Computed values

When L-SbOF [No. 62] is calculated with r2SCAN meta-GGA, the average volume per atom is 17.7 Å³ per atom. Experimentally, it has a volume of 16.62 Å³/atom (diffraction).
When rhombohedral LuZn$_2$Hf$_2$F$_{15}$ [No. 161] is calculated with PBE0, the average volume per atom is 16.7 Å³ per atom.
When KNiO2 [P212121] is calculated with r2SCAN+U, the average volume per atom is 14.8 Å³ per atom.
We ran PBE0 on Cs2Rb3KTa2O8 [R3] and found that its average volume per atom is 24.3 Å³ per atom.